Calculated properties

Compound & Symmetry & Case & Theory & Atomic volume [Å3/atom] & expt. \\
\hline
vacancy-ordered double perovskite Cs2PtCl6 & Fm-3m & at 4 GPa & PBEsol & 24.4 & Cs2PtCl6 (Fm-3m) at ambient pressure: volume = 29.41 Å³/atom (diffraction) \\
LaYPt$_{2}$ & #38 & - & r2SCAN & 23.7 & - \\
Ga$_{2}$SSe$_{2}$ & #44 & - & PET-MAD-S 1.6+D3(BJ) (machine-learned potential) & 23.6 & - \\
GdAg2Si2 & I4/mmm & - & PET-OMat-S (machine-learned potential) & 18.8 & - \\
AuAl$_{2}$S$_{3}$I & #8 & - & PBEsol & 23.4 & - \\
monoclinic ZnB2O4 & C2/c, no. 15 & - & r2SCAN & 8.0 & - \\
MgSn$_{5}$ & #155 & - & r2SCAN & 25.9 & - \\
low-cristobalite AlPO4 & C2221 & - & vdW-DF & 13.8 & AlPO4 (P3121): volume = 12.89 Å³/atom (diffraction) \\
Ca$_{2}$Zn$_{3}$O$_{5}$ & #160 & - & r2SCAN & 13.9 & - \\
BaSrCl$_{4}$ & #123 & - & PBEsol & 29.5 & - \\
Ti$_{2}$SSe$_{3}$ & #6 & - & r2SCAN+D3(BJ) & 21.2 & - \\
IrRhZnGa & #216 & - & r2SCAN+rVV10+SOC & 13.3 & - \\